K2SrMg2S4 (space group C2/m) was studied in DFT (PBEsol), where its polycrystalline transverse sound velocity equals 2.261 km s⁻¹ and its Debye temperature Θ$_D$ from the average sound velocity equals 252.4 K.
Within optB86b-vdW, CuZn$_3$ (space group I4/mmm) is found to have an electronic density of states near the Fermi level (within about 0.2 eV) of 0.275 states/eV per atom and an average electron speed at the Fermi level of 10.57 10⁵ m/s.
Within r2SCAN meta-GGA, Cs$_2$LiGaCl$_6$ (space group P$\bar{3}$m1) is found to have a V/N of 28 Å³ per atom.
monoclinic BaMgB2O5 (space group C2) ((100) biaxial strain, ε∥ = +1%, ε⊥ = 0) was studied in SevenNet-0+D3(BJ) (machine-learned potential), where its frequency of the lowest Γ-point optical mode (negative values denote imaginary frequencies) equals 97.63 cm^-1.
Pb4CdSTe4 (space group R3m) was studied in rev-vdW-DF2, where its formation energy from the elements equals -0.5 eV/atom.
Within DFT-LDA, ScGe$_2$NbO$_8$ (space group I$\bar{4}$m2) is found to have a V/N of 11 Å³ per atom.
ordered TaW$_{0.5}$Mo$_{0.5}$As$_2$ (space group Amm2) was studied in HSE06 hybrid DFT (remark: doubtful: it includes the strain energy of another functional's geometry), where its formation energy from the elements equals -0.4 eV/atom.
In the lab, CuInS2 (I-42d) shows a volume of 21.22 Å³/atom (diffraction). copper indium disulfide (CuInS$_2$) (space group R3m) was studied in vdW-DF2, where its V/N equals 24 Å³ per atom.
Within r²SCAN+D3(BJ)-ATM, Bi$_2$ScO$_4$F (space group C2/m) (lattice parameters set to Bi$_2$TlO$_4$F values) is found to have a calculated band gap of 2.8 eV.
Within HSE06 hybrid DFT, ordered Mg$_{0.5}$Hg$_{0.5}$GeAs$_{1.5}$P$_{0.5}$ (space group P1) is found to have a calculated direct band gap of 0.920 eV and a directionally averaged hole effective mass (harmonic mean) of 0.161 m_0.
AgAl4 (space group I4/mmm) was studied in r2SCAN meta-GGA, where its frequency of the lowest Γ-point optical mode (negative values denote imaginary frequencies) equals 67.24 cm^-1.
As measured, Bi2Se3 (tetradymite type, R-3m) has a band gap of 0.28 eV. Bi2Se3 (space group P-3m1) was studied in HSE03, where its calculated band gap equals 0.8 eV.
Within HSE06 hybrid DFT, Ba$_4$N$_2$FCl (space group R$\bar{3}$m) is found to have a K$_0$ of 46 GPa.
HfZr$_2$VN$_4$ (space group Pmmm) (lattice parameters set to HfZr$_2$TiN$_4$ values) was studied in r2SCAN meta-GGA, where its electronic density of states near the Fermi level (within about 0.2 eV) equals 0.260 states/eV per atom, its near-E$_F$ spin polarization equals -5.32 % and its largest on-site spin moment equals 2.071 μ_B.
Within DFT (PBEsol), V3Ta2NbC6 (space group P4mm) (remark: without LO-TO splitting) is found to have a maximum zone-center phonon frequency (no LO-TO splitting) of 748 cm^-1.
Fe$_6$ZnGe (space group P4/mmm) (biaxially strained by -0.8% in the (001) plane) was studied in DFT (PBEsol) (remark: without LO-TO splitting), where its maximum zone-center phonon frequency (no LO-TO splitting) equals 305 cm^-1.
Within optB88-vdW, Hf$_2$ZrS$_5$Se (space group Cm) (remark: doubtful) is found to have an electron effective mass m* of 0.61 m_0.
Within DFT (PBEsol), Rb2PdHg2Cl8 (space group C2/m) (+2.25% shear strain between [010] and [001]) is found to have a frequency of the lowest Γ-point optical mode (negative values denote imaginary frequencies) of 19.81 cm^-1, an average high-frequency dielectric constant of 3.487 and a long-wavelength index of refraction (isotropic average) of 1.867.
In experiments on SrAl4O7 (C2/c), the optical gap is 5.11 eV (powder, doped with 15% Dy3+, combustion synthesis, UV absorption). strontium dialuminate (SrAl$_4$O$_7$) (space group C2/c) (biaxially strained by +2% in the (001) plane) was studied in CAM-B3LYP, where its calculated band gap equals 8.6 eV.
Within HSE06 hybrid DFT, Ca2MgO3 (space group P-3m1) is found to have a calculated direct band gap of 5.994 eV.
Rh$_5$Cd (space group P4/mmm) was studied in TASK, where its electronic density of states near the Fermi level (within about 0.2 eV) equals 1.232 states/eV per atom.
Within HSE06 hybrid DFT, CuZr$_2$Sb$_3$ (space group P$\bar{4}$m2) is found to have a formation energy from the elements of -0.6 eV/atom.
Within SG4, CdIn$_2$GeSb$_4$ (space group I$\bar{4}$2m) is found to have a V/N of 33 Å³ per atom.
Within DFT (PBEsol), KCdIrH6 (space group F-43m) (remark: doubtful: the cell is unstable against strain in DFT) is found to have a stiffness matrix element C11 of 84.74 GPa, a stiffness matrix element C12 of 31.43 GPa and a stiffness matrix element C44 of -58.96 GPa.
Within HSE06 hybrid DFT, Pb$_3$Mg$_2$S$_3$Se$_2$ (space group R3m) is found to have a calculated band gap of 1.0 eV.
Within r2SCAN meta-GGA, IrAl (space group P3m1) is found to have an electronic density of states near the Fermi level (within about 0.2 eV) of 0.531 states/eV per atom, a direction-averaged Drude plasma frequency of 5.526 eV, a basal-plane Drude plasma energy ħω_p of 6.155 eV, an intraband plasma frequency ω$_p$ (E ∥ c) of 3.977 eV, a directionally averaged resistivity–mean free path product of 9.524 10⁻¹⁶ Ω m² and a basal-plane resistivity scaling figure of merit (ρ$_{0λ}$) of 7.685 10⁻¹⁶ Ω m².
Within AM05, CsH$_2$N (space group P2$_1$/m) (remark: without LO-TO splitting) is found to have a maximum zone-center phonon frequency (no LO-TO splitting) of 3345 cm^-1.
HfTiSnPtSe$_8$ (space group P2/m) was studied in rVV10, where its electronic density of states near the Fermi level (within about 0.4 eV) equals 0.339 states/eV per atom, its Voigt–Reuss–Hill shear modulus equals 16.64 GPa, its Young's modulus E in the Hill approximation equals 43.57 GPa, its highest zone-center phonon frequency of the computed cell equals 259.2 cm^-1 and its VRH Poisson's ratio equals 0.309.
Within DFT-LDA, Be$_2$PN$_3$ (space group Cmc2$_1$) is found to have a calculated direct band gap of 5.284 eV.
Sr$_6$ZrO$_8$ (space group Fm$\bar{3}$m) was studied in SOGGA (remark: doubtful: it includes the strain energy of another functional's geometry), where its formation energy from the elements equals -2.9 eV/atom.
ordered Ge$_{0.4}$Sn$_{0.6}$ (space group R3m) (biaxially strained by +3% in the (0001) plane) was studied in r2SCAN meta-GGA, where its ΔE vs. the undeformed cell equals 18.27 meV per atom and its mean biaxial stress (tension positive) equals 3.086 GPa.
When unstrained PtSn (B8_1, P63/mmc) is measured, the band gap is 0 eV (a metal, no gap). Within HSE06 hybrid DFT, niggliite (PtSn) (+1.5% (0001) biaxial strain, out-of-plane dimension fixed) is found to have a calculated band gap of 0.0 eV.